Crystal; Symmetry; Case; Theory; Remark; Calculated minimum direct band gap [eV]; measured
RbO; Immm; (010) facet, 11.9 Å thick film; LAK; -; 1.542; -
PtSnS2Se2; P2/m; atomically thin sheet, 2 monolayers; HSE06@PBE; -; 1.530; -
InSbSe3; R3m; -; LDA; -; 0.643; InSbSe3 (Pnma): band gap 0.92 eV (optical measurement)
ordered Na0.5K0.5Cl; R-3m; (11-20) facet, 4.3 Å thick film; LDA; -; 4.459; -
InAlGaP3; P3m1; (11-20) facet, 4.0 Å thick film; HSE06; -; 2.913; -
antifluorite sodium selenide; -; -; HSE06@PBE; -; 2.854; -
Sc2BiO4Br; P4/mmm; (101) surface, 3.6 Å film; HSEsol; -; 4.117; -
Al2In3PAs4; Cm; -; PBE; -; 0.473; -
gallium(III) phosphide; -; (110) facet, 3.8 Å thick film; RPBE; -; 2.098; bulk GaP (F-43m): smallest direct gap 2.74 eV (gap at the Γ point)
InAl2N3; P-3m1; (10-10) facet, 5.2 Å thick film; HSE06; doubtful: the k-points may have missed a band edge, or a crossing of bands; 0.318; -
InGaPAs; R3m; (11-20) surface, 8.3 Å film; r2SCAN; -; 1.552; -
lithium calcium hexafluoroaluminate; P312; (11-20) facet, 10.0 Å thick film; PBE+D3; -; 6.303; bulk LiCaAlF6 (Li2ZrF6 type, P-31c): band gap 12.65 eV
B3P2N; Cmcm; atomically thin sheet, 2 monolayers; rev-vdW-DF2; -; 0.357; -
tetragonal copper cadmium germanium selenide; -; -; HSE06; -; 0.835; band gap 1.29 eV (α, stannite type)
GeSi2C2Sn; P3m1; (11-20) facet, 5.3 Å thick film; PBEsol; doubtful: the gap is so narrow that the bands may be crossed or inverted; 0.075; -
KO3Cl; Pnma; (100) facet, 6.9 Å thick film; HSE06@PBE; -; 6.957; bulk KO3Cl (P21/m): band gap 8.0 eV (reflection and photoemission yield spectra)
MoWS2Se2; Cm; atomically thin sheet, number of layers: 1; r2SCAN+D3(BJ); -; 1.821; MoWS2Se2 (alloy, P63/mmc): optical gap 1.74 eV (nanostructure, UV-Vis absorbance)
SnPbSeTe; R3m; -; HSE06@PBE; -; 0.164; -
Ge5Si; I-4m2; -; PBE0@PBE; -; 1.243; -
Si2N2O; Cmc21; -; PBE; -; 5.972; -
wolframite indium tantalate; P2/c; (001) facet, 10.4 Å thick film; r2SCAN+rVV10; -; 3.334; -
Ge3STe2; Cm; (010) facet, 8.1 Å thick film; HSE06; -; 1.194; -
alpha-cadmium(II) sulfate; -; -; r2SCAN+D4; -; 3.894; -
In3GaTe4; I-42m; -; HSEsol; -; 0.282; -